DFT results

## BaPb3O4 in I4mm, -0.75% uniaxial strain along [100]
DFT-HSE06 results
theoretical direct band gap: 3.260 eV

## Rb3LaBr6 in C2/m
DD-RSH-CAM results
theoretical band gap Eg: 7.5 eV

## SrGdZn2Ga2 in #164
DFT-PBEsol results
transverse wave speed cT in a polycrystalline solid: 2.474 km s⁻¹
Debye characteristic temperature from elastic data: 291.1 K

## KRb2TlCl6 in #148
DFT-PBEsol results
theoretical band gap Eg: 2.5 eV

## AgHS in #39, +1.5% biaxial strain in the (100) plane
HSE06+D3 results
volume per atom: 19 Å³ per atom

## HfWSi in Pnma
r2SCAN+SOC results
ΔEf: -0.7 eV/atom

## NiB (nickel monoboride) in #62
SevenNet-0 (machine-learned potential) results
volume per atom: 8 Å³ per atom
experiment: NiB (Cmcm): volume = 8.02 Å³/atom (diffraction)

## HfW5Ga2 in P-4m2
PET-OMat-S (machine-learned potential) results
volume per atom: 16 Å³ per atom